Formula  Symmetry  Case  Functional  Remark  Highest Γ-point phonon frequency [cm⁻¹]  lab value
HfPb$_2$  P4/nmm, tetragonal  -  GGA-PBEsol  without LO-TO splitting  135  -
CaPd2AsP3  Imm2  +2.4% biaxial strain in the (001) plane  GGA-PBEsol  without LO-TO splitting  485  -
ZnS  P3m1, trigonal  +3.6% shear strain between [0001] and [1-100]  r²SCAN  without LO-TO splitting  341  unstrained ZnS (F-43m): highest zone-centre phonon 276.9 cm⁻¹ (inelastic neutron scattering at room temperature)
Cd$_2$HgZn$_3$S$_6$  P3m1, trigonal  -1% biaxial strain in the (10-10) plane  r²SCAN  without LO-TO splitting  344  -
RhCu2Al4  R-3m  -  SevenNet-l3i5 (machine-learned potential)  without LO-TO splitting  348  -
RbLiNa$_2$SeS  Imm2, orthorhombic  -  r²SCAN  without LO-TO splitting  355  -
KSnFI$_2$  P2$_1$/m, monoclinic  -3% biaxial strain in the (001) plane  r²SCAN+D3(BJ)  without LO-TO splitting  402  -
InBSb$_2$  Pmm2, orthorhombic  -  HSE  without LO-TO splitting  214  -
Hf$_2$WC$_3$  P$\bar{3}$m1, trigonal  -  PET-OMat-S (machine-learned potential)  without LO-TO splitting  640  -
BVO$_4$  I4$_1$/amd, tetragonal  -  PET-OMAD-S (machine-learned potential)  without LO-TO splitting  1010  -
RuRhAl$_2$  P4/mmm, tetragonal  -  r²SCAN  without LO-TO splitting  355  -
MoRh$_6$Ga  P4/mmm, tetragonal  -  PET-OMAD-S (machine-learned potential)  without LO-TO splitting  247  -
TiNbW₂N₄  Pmm2  -  MACE-MPA-0 (machine-learned potential)  without LO-TO splitting  562  -
KLiCu2Br4  I222  -  GGA-PBEsol  without LO-TO splitting  305  -
Cd$_2$HgSTe$_2$  P3m1, trigonal  -  r²SCAN  without LO-TO splitting  257  -
NiAu4Cu2  I4/mmm  -  EAM (force field)  without LO-TO splitting  215  -
TaMo$_4$  I4/m, tetragonal  +3.6% biaxial strain in the (001) plane, other dimensions held  HSE  without LO-TO splitting  237  -
SrPdH6  R-3m  on the lattice of SrNiH6  GGA-PBEsol  without LO-TO splitting  1984  -
Al$_4$N$_3$As  R$\bar{3}$m, rhombohedral  -  r²SCAN  without LO-TO splitting  781  -
CdHg2Zn2Se5  R3m  +3.6% biaxial strain in the (0001) plane, other dimensions held  r²SCAN  without LO-TO splitting  209  -
TaW2Ti  Imm2  on the lattice of TaW2Mo  MACE-MPA-0 (machine-learned potential)  without LO-TO splitting  263  -
LiAgB$_2$S$_4$  I$\bar{4}$, tetragonal  -  HSE  without LO-TO splitting  691  -
Ga$_2$AsBi  I$\bar{4}$2d, tetragonal  -  r²SCAN  without LO-TO splitting  246  -
Sc3Al2N5  R-3m  +3% biaxial strain in the (0001) plane  r²SCAN  without LO-TO splitting  714  -
TiGaSi  Cmcm  +0.8% uniaxial strain along [010]  GGA-PBEsol  without LO-TO splitting  400  -
Pd$_2$NiRu$_5$  I4/mmm, tetragonal  -  PET-OMat-S (machine-learned potential)  without LO-TO splitting  224  -
Na2SrI4  C2/m  -  PET-OMat-S+D3(BJ) (machine-learned potential)  without LO-TO splitting  168  -
D019 Ti3Sn  P63/mmc  -  GAM  without LO-TO splitting  286  -
scheelite-type BaWO$_4$  -  +3.6% shear strain between [110] and [001]  GGA-PBEsol  without LO-TO splitting  920  unstrained BaWO4 (scheelite, tetragonal, I41/a): highest zone-centre phonon 924 cm⁻¹ (powder, Raman)
Si$_4$C$_3$Ge  Pmm2, orthorhombic  at 3 GPa  r²SCAN  without LO-TO splitting  816  -
Cs2CaI4  I4/mmm  -  PET-MAD-S 1.6 (machine-learned potential)  without LO-TO splitting  189  -
HgZn$_2$CdSSe$_3$  Cm, monoclinic  -1.5% biaxial strain in the (001) plane  r²SCAN  without LO-TO splitting  276  -